Computed values

Calculations on orthorhombic LaY2IrO7 (Cmcm) with SevenNet-0 (machine-learned potential) yield an average volume per atom of 13.6 A^3/atom.
Calculations on orthorhombic Cd4ZnS4Te (Imm2) with r2SCAN+rVV10 yield an average volume per atom of 25.5 A^3/atom.
With BLYP, we obtain for cubic SrAuBi (F-43m) an average volume per atom of 33.4 A^3/atom. Experimentally, SrAuBi (P63/mmc) has a volume of 28.80 Å³/atom (diffraction).
Calculations on hexagonal ScPtNiGa (P-6m2) with r²SCAN yield an average volume per atom of 15.7 A^3/atom.